According to PBE+D3(BJ), ZrTe5 (Cmcm) (+2% strain applied along the [100] axis) has an energy relative to the unstrained cell of 2.995 meV/atom and a uniaxial stress, positive in tension of 1.467 GPa.
At the HSE06@PBE level, InBN2 (Aem2) shows a computed band gap of 2.0 eV.
According to GFN1-xTB (tight binding), Al3PAs2 (Imm2) has an elastic Debye temperature of 367.0 K.
At the PBEsol level, TaCu2TlS4 (Ama2) shows a longest distance from Tl to its first shell of neighbours of 3.123 Å.
According to rev-vdW-DF2, Sc2Sb2Se3Te3 (Cm) has a formation energy of -0.8 eV per atom.
At the PBE+D3(BJ) level, trigonal Se (P3221) shows a computed smallest direct gap of 0.504 eV. In experiments on it, the smallest direct gap is 1.95 eV (at an unstated temperature).
According to EAM (force field), Al3Cu3Pt2 (P-6m2) has a volume of 14 Å³ per atom.
According to LDA, Co2RhIr (P2/m) has a net magnetic moment of 1.0 μB per atom.